[HISS] VRu2Si (Fm-3m), at 7.5 GPa (remark: not the ground state; without LO-TO splitting): ω_max(Γ) = 325 cm^-1
[PET-OMat-S (machine-learned potential)] ordered In0.5Al0.5BN2 (Pmm2) (remark: without LO-TO splitting): ω_max(Γ) = 894 cm^-1
[PBEsol] SnGeO4 (Pmmm), +4.5% uniaxial strain along [100] (remark: without LO-TO splitting): ω_max(Γ) = 824 cm^-1
[PBEsol] Y2Ni2Te (P-6m2), under biaxial strain of +1% in the (0001) plane (remark: without LO-TO splitting): ω_max(Γ) = 245 cm^-1
[PET-MAD-S 1.6+D3(BJ) (machine-learned potential)] ScSbO4 (P21/c) (remark: without LO-TO splitting): ω_max(Γ) = 778 cm^-1
[CHGNet 0.3.0 (machine-learned potential)] SrAg5 (P6/mmm), +3% biaxial strain in the (11-20) plane, other dimensions held (remark: without LO-TO splitting): ω_max(Γ) = 138 cm^-1
[r2SCAN+D3(BJ)-ATM] magnesium orthosilicate (P-3m1), under biaxial strain of +1% in the (0001) plane (remark: without LO-TO splitting): ω_max(Γ) = 986 cm^-1 [experiment: unstrained Mg2SiO4 (Fd-3m): highest zone-centre phonon 834 cm⁻¹ (Raman)]
[vdW-DF] rock-salt yttrium mononitride (Fm-3m), under biaxial strain of +0.5% in the (001) plane (remark: without LO-TO splitting): ω_max(Γ) = 186 cm^-1